According to DFT-r2SCAN, hexagonal Mn5Si3 in P63/mcm has a K_0 of 147 GPa.
At the DFT-r2SCAN level, Mg2K2TeO6 in C2/m shows a K_0 of 82 GPa.
At the DFT-r2SCAN level, MnRu3Si4 in P21 shows a K_0 of 205 GPa.
According to DFT-r2SCAN, Sn5OsRu8ReTa3Lu2 in P1 has a K_0 of 219 GPa.
At the DFT-r2SCAN level, AlIr5Sc2B2 in P4/mbm shows a K_0 of 249 GPa.
At the r²SCAN+rVV10 level, 1T'-tantalum ditelluride in C2/m shows a K_0 of 41 GPa.
According to DFT-r2SCAN, Bi2Cd2Mg3CaSb2 in P2/m has a K_0 of 42 GPa.
According to DFT-r2SCAN, Ta3Si in I-4 has a K_0 of 220 GPa.
At the DFT-r2SCAN level, Fe2NaO5 in Cmcm shows a K_0 of 84 GPa.
At the DFT-r2SCAN level, FeMnY2O6 in P21/c shows a K_0 of 185 GPa.
At the r²SCAN+U+rVV10 level, clinopyroxene ZnSiO3 in C2/c (no spin) shows a K_0 of 98 GPa. In experiments on ZnSiO3 (C2/c), the bulk modulus is 73.9 GPa (single crystal, single-crystal X-ray P-V data to 1.92 GPa).
According to DFT-r2SCAN, Al4Nb2Y in I4/mmm has a K_0 of 120 GPa.
According to DFT-r2SCAN, Fe4Ag2S7 in P21 has a K_0 of 37 GPa.
According to DFT-r2SCAN, magnesite (MgCO3) in R-3c has a K_0 of 117 GPa. When it is measured, the bulk modulus is 114.7 GPa (Brillouin scattering).
At the DFT-r2SCAN level, YCaH4 in P4/mmm shows a K_0 of 63 GPa.
At the r²SCAN+rVV10 level, In2CaTe4 in P4/nbm shows a K_0 of 29 GPa.